| Formula | Symmetry | measured | Method | Remark | Result |
|---|---|---|---|---|---|
| AgGeF5 | C2/c | - | DFT-HSE06 | - | calculated Eg^dir 4.14 eV; calculated Eg (with SOC) 4.03 eV |
| orthorhombic GdPoAt | Pmmn | - | DFT-HSE06 | - | calculated Eg^dir 1.71 eV |
| monoclinic W2AlNaO8 | C2/c | - | DFT-HSE06 | - | calculated Eg^dir 6.15 eV; calculated Eg (with SOC) 6.08 eV; calculated smallest same-k valence-to-conduction gap with SOC 6.13 eV |
| RaHg2F8 | I422 | - | DFT-HSE06 | - | calculated Eg^dir 2.37 eV; calculated Eg (with SOC) 2.23 eV |
| monoclinic MnLuF7 | P21/m | - | DFT-HSE06 | - | calculated Eg^dir 4.73 eV |
| Pr2(C2O4)(HPO3)2·4H2O | P-1 | - | DFT-HSE06 | 4f levels left out | calculated Eg^dir 5.61 eV |
| monoclinic Re3CsSe4Br2 | P21/c | - | DFT-HSE06 | - | calculated Eg^dir 2.32 eV; calculated Eg (with SOC) 2.03 eV; calculated smallest same-k valence-to-conduction gap with SOC 2.21 eV |
| tetragonal MnBaAsF | P4/nmm | - | DFT-HSE06 | - | calculated Eg^dir 1.87 eV |
| K3ReTeO8 | R3m | - | DFT-HSE06 | - | calculated Eg^dir 4.85 eV; calculated Eg (with SOC) 4.79 eV; calculated smallest same-k valence-to-conduction gap with SOC 4.83 eV |
| LaNdCu2O4 | P-3m1 | - | DFT-HSE06 | 4f levels left out | calculated Eg^dir 3.88 eV |
| CuF2 | Pbca | - | r2SCAN+U | - | calculated Eg^dir 3.21 eV |
| orthorhombic TaLiO3 | Cmcm | TaLiO3 (R3c): smallest direct gap = 4.9 eV (298 K), band gap = 4.5 eV (UV absorption edge) | DFT-r2SCAN | - | calculated Eg^dir 3.21 eV; calculated Eg (with SOC) 3.13 eV |
| triclinic V6O7F5 | P1 | - | DFT-HSE06 | - | calculated Eg^dir 1.68 eV |
| Sr8AuAs5 | I-4 | - | DFT-HSE06 | - | calculated Eg^dir 1.63 eV; calculated Eg (with SOC) 1.22 eV; calculated smallest same-k valence-to-conduction gap with SOC 1.41 eV |
| RbTl2MgF5 | Immm | - | DFT-HSE06 | - | calculated Eg^dir 4.69 eV; calculated Eg (with SOC) 4.44 eV; calculated smallest same-k valence-to-conduction gap with SOC 4.54 eV |
| Na2La2Ti3O10 | I4/mmm | band gap = 3.5 eV (powder) | DFT-HSE06 | - | calculated Eg^dir 3.82 eV; calculated Eg (with SOC) 3.66 eV |